## C$_{16}$H$_{15}$ (space group P$\bar{1}$, no. 2), under an applied pressure of 1 GPa
non-SCC DFTB+LJ (tight binding) results
theoretical smallest direct gap: 0.675 eV

## AgInOS (space group P21/c)
HSE06 hybrid DFT results
theoretical smallest direct gap: 1.176 eV
median energy of the optical transitions: 5.679 eV

## ZnInPSe (space group R3m, no. 160)
HSE06 hybrid DFT results
theoretical smallest direct gap: 1.722 eV
hole mass (harmonic mean over directions): 0.238 m_e

## TlHgSbBr$_{6}$ (space group P312, no. 149)
DD-r²SCANH results
theoretical smallest direct gap: 3.468 eV

## C$_{14}$H$_{4}$S$_{12}$ (space group P2$_{1}$, no. 4)
GW (G₀W₀@r²SCAN) results
theoretical smallest direct gap: 3.000 eV

## cadmium gallium bismuth oxide (Cd$_{2}$GaBiO$_{6}$) (space group R3, no. 146)
TPSSh results
theoretical smallest direct gap: 0.870 eV

## Sr$_{9}$Te$_{2}$SeC$_{9}$ (space group P$\bar{6}$2m, no. 189)
r2SCAN meta-GGA results
theoretical smallest direct gap: 1.681 eV

## KAg2PCl6 (space group R3), +2% biaxial strain in the (0001) plane
HSE06 hybrid DFT results
theoretical smallest direct gap: 3.922 eV
energy relative to the unstrained cell: 0.491 meV/atom
mean in-plane stress, positive in tension: 0.157 GPa

## MgAl2SiO6 (space group P-3m1)
HSE06+D3(BJ) results
theoretical smallest direct gap: 3.242 eV
median energy of the optical transitions: 14.20 eV

## strontium zirconium selenide (Sr$_{3}$Zr$_{2}$Se$_{7}$) (space group I4/mmm, no. 139)
r2SCAN meta-GGA results
theoretical smallest direct gap: 0.758 eV

## CH$_{6}$BF$_{4}$N$_{3}$ (space group R3m, no. 160), under an applied pressure of 2 GPa
HISS results
theoretical smallest direct gap: 8.279 eV
hole mass (harmonic mean over directions): 3.151 m_e
expt.: CH6BF4N3 (R3m) at ambient pressure: optical gap 6.42 eV (UV transmission cut-off edge)

## potassium silver ytterbium sulfide (K$_{2}$AgYb$_{3}$S$_{6}$) (space group C2/m, no. 12)
r²SCAN-L results
remark: 4f levels left out
theoretical smallest direct gap: 2.587 eV

## HfSnGe$_{2}$O$_{8}$ (space group C2/m, no. 12)
HSE06 hybrid DFT results
theoretical smallest direct gap: 3.725 eV

## sodium bismuth titanate (space group P4mm, no. 99)
HSE06 hybrid DFT results
theoretical smallest direct gap: 4.304 eV
shear modulus (Hill average): 32.11 GPa
Young's modulus (Hill average): 83.13 GPa
energy relative to the C2/c structure: -19.75 meV/atom
Poisson's ratio (Hill average): 0.294
longitudinal speed of sound in a polycrystal: 4.491 km/s
expt.: Bi0.5Na0.5TiO3 (rhombohedral perovskite, R3c): band gap 3.3 eV

## Ga$_{2}$Al$_{2}$PAs$_{3}$ (space group P3m1, no. 156)
HSE06 hybrid DFT results
theoretical smallest direct gap: 1.970 eV

## AsSb$_{3}$S$_{3}$Te$_{3}$ (space group Pm, no. 6)
HSE06+D3(BJ) results
theoretical smallest direct gap: 0.554 eV

## CsSbN$_{2}$ (space group Fd$\bar{3}$m, no. 227), under an applied pressure of 4 GPa
HSE06 hybrid DFT results
theoretical smallest direct gap: 1.959 eV

## C$_{14}$H$_{14}$Cl$_{2}$N$_{2}$OZn (space group P$\bar{1}$, no. 2)
r²SCANh results
theoretical smallest direct gap: 2.602 eV

## M'-yttrium tantalate (space group P2/c, no. 13), [100]–[010] shear strain: +1.2%
sX-LDA results
theoretical smallest direct gap: 5.768 eV
expt.: unstrained YTaO4 (C2/c): optical gap 5.0 eV (single crystal, absorption edge from Tauc plots of polarized transmittance)

## barium oxide (space group Pm$\bar{3}$m, no. 221), lattice parameters set to SrO values
AK13 results
theoretical smallest direct gap: 2.341 eV
expt.: unstrained BaO (NaCl type, Fm-3m): smallest direct gap 3.98 eV (single crystal, 2 K, direct gap at X point)

## Ruddlesden-Popper Sr2SnO4 (space group I4/mmm)
LAK results
theoretical smallest direct gap: 4.060 eV
expt.: Sr2SnO4 (Cmce): optical gap 4.6 eV (roughly, at an unstated temperature, by optical absorption)

## wurtzstannite CZTS, under an applied pressure of 8 GPa
HSE06 hybrid DFT results
theoretical smallest direct gap: 1.644 eV
median energy of the optical transitions: 6.910 eV

## LuSiNO2 (space group Imma)
B1WC results
theoretical smallest direct gap: 3.504 eV
median energy of the optical transitions: 10.53 eV

## Au3NbS3Se (space group R3m)
WC results
theoretical smallest direct gap: 1.001 eV

## thortveitite-type indium disilicate
HSE06 hybrid DFT results
theoretical smallest direct gap: 4.739 eV

## lead titanium oxide (Pb$_{2}$TiO$_{4}$) (space group I4/mmm, no. 139), under an applied pressure of 12 GPa
evGW0@PBEsol results
theoretical smallest direct gap: 2.129 eV

## calcium thioaluminate (space group I422, no. 97), uniaxial ε_[100] = +1.6%, ε$_{⊥}$ = 0
evGW0@r²SCAN results
remark: doubtful: the step to a band edge, which was taken from another method's bands, may not hold here
theoretical smallest direct gap: 5.705 eV
expt.: unstrained CaAl2S4 (Fddd): band gap 4.83 eV (single crystal, 13 K, optical absorption)

## magnesium gallium fluoride (MgGaF$_{5}$) (space group C2/c, no. 15), -2.4% biaxial strain parallel to (100)
evGW0@r²SCAN results
theoretical smallest direct gap: 10.78 eV

## LiCd2InTe4 (space group I-42m)
PBEsol+D3(BJ) results
theoretical smallest direct gap: 1.259 eV

## SnGe$_{5}$N$_{8}$ (space group F$\bar{4}$3m, no. 216), lattice parameters set to SnSi$_{5}$N$_{8}$ values
HSE06 hybrid DFT results
theoretical smallest direct gap: 4.303 eV
hole mass (harmonic mean over directions): 0.839 m_e
shear modulus (Hill average): 176.1 GPa
Young's modulus (Hill average): 466.7 GPa
elastic constant C11: 581.5 GPa
elastic constant C12: 374.8 GPa

## cesium lanthanum sulfide (CsLaS$_{2}$) (space group P6$_{3}$/mmc, no. 194)
HSE12s results
theoretical smallest direct gap: 3.558 eV

## LaTiSbO$_{6}$ (space group P312, no. 149)
r2SCAN meta-GGA results
theoretical smallest direct gap: 3.585 eV